{"compound": "Li3EuPt3Ni5", "space_group": "No. 160", "method": "PBE+U", "highest spin moment of any atom [Bohr magnetons]": 6.690}
{"compound": "Be", "space_group": "P63/mmc", "system": "-1.6% biaxial strain in the (0001) plane", "method": "GGA-PBEsol", "density of electronic states g(E) within roughly 0.2 eV on either side of the Fermi level [states/eV per atom]": 0.066, "E_strain [meV/atom]": 5.517, "mean biaxial stress (tension positive) [GPa]": -5.998}
{"compound": "GaSb (gallium antimonide)", "space_group": "No. 205", "method": "PET-OMat-S (machine-learned potential)", "volume [Å3/atom]": 27.4}
{"compound": "In2GaAs3", "space_group": "No. 156", "system": "under biaxial strain of +3% in the (0001) plane", "method": "GGA-PBEsol", "unit cell dimension a [Å]": 4.331, "length of lattice vector c [Å]": 10.15, "ρ_calc [g/cm^3]": 5.278, "mean distance to the closest neighbouring atom [Å]": 2.569, "shortest center-to-vertex distance in the In coordination polyhedron [Å]": 2.632, "largest In–ligand distance in the first coordination shell [Å]": 2.646}
{"compound": "hcp scandium", "system": "4.5 GPa", "method": "PET-OMat-S (machine-learned potential)", "volume [Å3/atom]": 22.8, "lab value": "Sc (P63/mmc) at ambient pressure: volume = 25.00 Å³/atom (diffraction)"}
{"compound": "TiSiO4 (titanium orthosilicate)", "space_group": "No. 65", "system": "under biaxial strain of -1.5% in the (001) plane", "method": "LDA", "minimum optical phonon frequency ω_min at the Γ point (imaginary modes negative) [cm-1]": 140.7}
{"compound": "In3NAs2", "space_group": "No. 156", "method": "GGA-PBEsol", "ρ_calc [g/cm^3]": 5.954, "mean distance to the closest neighbouring atom [Å]": 2.398, "unit cell dimension a [Å]": 4.028, "length of lattice vector c [Å]": 10.09, "average of the 4 shortest interatomic distances from the N site [Å]": 2.325}
{"compound": "Li2CdMn3O8", "space_group": "R-3m", "method": "MACE-MPA-0 (machine-learned potential)", "remark": "without LO-TO splitting", "highest phonon wavenumber at q = 0 (without LO–TO splitting) [cm-1]": 605}
{"compound": "Rb2CdSe2O6", "space_group": "No. 166", "method": "LDA", "remark": "without LO-TO splitting", "highest phonon wavenumber at q = 0 (without LO–TO splitting) [cm-1]": 808}
{"compound": "HfNbN2", "space_group": "P4/mmm", "method": "MACE-MPA-0 (machine-learned potential)", "remark": "without LO-TO splitting", "highest phonon wavenumber at q = 0 (without LO–TO splitting) [cm-1]": 449}
{"compound": "RuB2", "space_group": "Pmmn", "system": "+2.4% biaxial strain in the (001) plane, other dimensions held", "method": "MACE-MPA-0 (machine-learned potential)", "E_strain [meV/atom]": 18.05, "mean biaxial stress (tension positive) [GPa]": 12.35}
{"compound": "ferroelectric lithium tantalate", "method": "r²SCAN", "second-order elastic constant C44 [GPa]": 95.62, "Poisson's ratio from the Hill-averaged bulk and shear moduli": 0.218, "aggregate compressional wave velocity V_P [km/s]": 5.880, "polycrystalline shear wave velocity [km/s]": 3.532, "Debye temperature Θ_D from the average sound velocity [K]": 531.0, "lab value": "C44 = 94 GPa (single crystal, 298 K, constant field), Poisson's ratio = 0.207 (trigonal, 298 K, Hill average of single-crystal elastic constants), longitudinal speed of sound = 6.2 km/s (single crystal), transverse speed of sound = 3.6 km/s, Debye temperature = 452 K (diffraction, tantalum-rich crystal, X-ray Debye-Waller factor)"}
{"compound": "WMo3Se8", "space_group": "No. 25", "method": "HSE06@PBE", "theoretical band gap [eV]": 1.30}
{"compound": "Hf3ZrO8", "space_group": "No. 1", "system": "under biaxial strain of -1.5% in the (001) plane", "method": "r²SCAN", "largest Hf–ligand distance in the first coordination shell [Å]": 2.222, "strain along the (001) plane normal [%]": 1.012}
{"compound": "TaNbC2", "space_group": "No. 166", "system": "(0001) plane strained biaxially by +3%, remaining dimensions unchanged", "method": "PET-MAD-S 1.6 (machine-learned potential)", "remark": "without LO-TO splitting", "highest phonon wavenumber at q = 0 (without LO–TO splitting) [cm-1]": 603}
{"compound": "SnGe2S3", "space_group": "No. 156", "method": "GGA-PBEsol", "minimum optical phonon frequency ω_min at the Γ point (imaginary modes negative) [cm-1]": 49.73}